Computed values

## lanthanum cobalt antimonide (LaCoSb) (I41md, tetragonal), at the lattice parameters of LaCoAs
HISS results
calculated band gap: 0.00 eV

## platinum mercury fluoride (PtHgF6) (R-3, rhombohedral), +1.6% uniaxial deformation along [0001]
MS0 results
calculated band gap: 2.03 eV

## CdHgSSe (Ima2), +3% biaxial strain in the (001) plane, other dimensions held
r2SCAN meta-GGA results
calculated band gap: 0.16 eV

## GaBiTe (Pnma)
HSE06 hybrid DFT results
calculated band gap: 0.83 eV

## Ag2CdSnTeS2Se (Cm, monoclinic)
SOGGA results
calculated band gap: 0.00 eV

## CClN (I4mm, tetragonal), P = 2 GPa
DD-PBE0 results
calculated band gap: 8.59 eV

## In2Si2O7 (P21/m), +0.75% uniaxial strain along [100]
r2SCAN meta-GGA results
calculated band gap: 3.02 eV

## lithium thallium oxide (LiTlO) (P63mc, hexagonal)
HSE06+D3 results
calculated band gap: 1.92 eV

## sodium indate (R-3m, rhombohedral), uniaxial ε_[1-100] = -2.4%, ε_⊥ = 0
DFT (PBEsol) results
calculated band gap: 2.04 eV
measured: unstrained NaInO2 (R-3m): band gap = 3.85 eV (powder, diffuse reflectance)

## SrMnBi2 intermetallic (I-4m2, tetragonal)
rVV10 results
calculated band gap: 0.00 eV

## K2Li4Ac2BiSb3 (Cm, monoclinic)
HSE06 hybrid DFT results
calculated band gap: 1.13 eV

## barium molybdenum selenide (BaMoSe3) (P63/mmc, hexagonal)
MS1 results
calculated band gap: 0.00 eV

## Mg3CdZnSeTe4 (Cm, monoclinic)
DD-RSH-CAM results
calculated band gap: 2.67 eV

## C22H14N2 (P21/c, monoclinic), P = 1 GPa
PBEsol+D3 results
calculated band gap: 1.81 eV

## rhodium rhenium arsenide (Rh3ReAs4) (Pm, monoclinic), (001) in-plane biaxial strain of -1%
HSEsol results
calculated band gap: 0.00 eV

## lead zinc sulfide (Pb2Zn3S5) (R3m, rhombohedral), P = 6 GPa
HSE06 hybrid DFT results
calculated band gap: 1.07 eV